First-principles data

When Sb2TeS2 (space group R3m) is calculated with r²SCAN, the ε<sub>elec</sub> from r2SCAN is 23.77.

When hexagonal BaSn<sub>3</sub>O<sub>4</sub> (space group P-62c) is calculated with r²SCAN, the ε<sub>elec</sub> from r2SCAN is 5.65.

We ran r²SCAN on α-As2Te3 (space group C2/m) and found that its ε<sub>elec</sub> from r2SCAN is 29.61.

We ran r²SCAN on ferroelectric SrBi<sub>2</sub>Nb<sub>2</sub>O<sub>9</sub> and found that its ε<sub>elec</sub> from r2SCAN is 5.54.

Measurements on PbZr0.5Ti0.5O3 (perovskite, P4mm) find an electronic permittivity of 5.64 (film, spectroscopic ellipsometry). We ran r²SCAN on Pb2ZrTiO6 (space group I4mm) and found that its ε<sub>elec</sub> from r2SCAN is 6.02.

We ran r²SCAN on pyrochlore Cd<sub>2</sub>Nb<sub>2</sub>O<sub>7</sub> and found that its ε<sub>elec</sub> from r2SCAN is 5.84.

We ran r²SCAN on monoclinic Rb<sub>2</sub>PaF<sub>7</sub> (space group C2/c) and found that its ε<sub>elec</sub> from r2SCAN is 2.43.

When HgCd2S3 (space group Cc) is calculated with r²SCAN, the ε<sub>elec</sub> from r2SCAN is 6.55.

We ran r²SCAN on rhombohedral ordered Mg<sub>0.8</sub>Hg<sub>0.2</sub>Se (space group R3m) and found that its ε<sub>elec</sub> from r2SCAN is 5.21.

When orthorhombic ScInTe<sub>3</sub> (space group Pnma) is calculated with r²SCAN, the ε<sub>elec</sub> from r2SCAN is 9.93.

We ran r²SCAN on orthorhombic Ba<sub>2</sub>ZnS<sub>3</sub> (space group Pnma) and found that its ε<sub>elec</sub> from r2SCAN is 4.96.

When monoclinic AgV<sub>3</sub>O<sub>8</sub> (space group P2<sub>1</sub>/m) is calculated with r²SCAN, the ε<sub>elec</sub> from r2SCAN is 6.14.

When monoclinic YNb<sub>3</sub>O<sub>9</sub> (space group P2<sub>1</sub>/m) is calculated with r²SCAN, the ε<sub>elec</sub> from r2SCAN is 5.53.

When tetragonal Zn<sub>2</sub>GeTe<sub>4</sub> (space group I-4) is calculated with r²SCAN, the ε<sub>elec</sub> from r2SCAN is 10.47.

When rhombohedral Ta<sub>2</sub>Mo<sub>2</sub>O<sub>11</sub> (space group R-3m) is calculated with r²SCAN, the ε<sub>elec</sub> from r2SCAN is 4.20.

We ran r²SCAN on cubic ordered Mg<sub>0.75</sub>Cd<sub>0.25</sub>Se (space group P-43m) and found that its ε<sub>elec</sub> from r2SCAN is 4.69.

We ran r²SCAN on orthorhombic CsCuZrS<sub>3</sub> (space group Cmcm) and found that its ε<sub>elec</sub> from r2SCAN is 6.88.

We ran r²SCAN on monoclinic PbCu<sub>2</sub>O<sub>2</sub> (space group C2/c) and found that its ε<sub>elec</sub> from r2SCAN is 8.27.

When orthorhombic Bi<sub>2</sub>GeO<sub>5</sub> (space group Cmc2<sub>1</sub>) is calculated with r²SCAN, the ε<sub>elec</sub> from r2SCAN is 4.83.

We ran r²SCAN on monoclinic KLiZnO<sub>2</sub> (space group C2/m) and found that its ε<sub>elec</sub> from r2SCAN is 3.20.

When orthorhombic Ga<sub>4</sub>SnO<sub>7</sub> (space group Pmn2<sub>1</sub>) is calculated with r²SCAN, the ε<sub>elec</sub> from r2SCAN is 3.54.

When monoclinic CuBeGaSe<sub>3</sub> (space group Cc) is calculated with r²SCAN, the ε<sub>elec</sub> from r2SCAN is 7.66.

When trigonal ordered Mg<sub>0.2</sub>Zn<sub>0.8</sub>O (space group P3m1) is calculated with r²SCAN, the ε<sub>elec</sub> from r2SCAN is 3.95.

When monoclinic Cs<sub>2</sub>SiSe<sub>4</sub> (space group C2/m) is calculated with r²SCAN, the ε<sub>elec</sub> from r2SCAN is 4.07.